First-principles data

orthorhombic CdSe3Zn2 in #44, at 2 GPa / PET-OMAD-S (machine-learned potential) / V/N: 23.4 Å3/atom
orthorhombic Ca2Co2O5 in #46 / PET-OMat-S (machine-learned potential) (remark: not the ground state) / V/N: 12.3 Å3/atom [experimental value: Ca2Co2O5 (Pbcm): volume = 11.94 Å³/atom (100 K, diffraction)]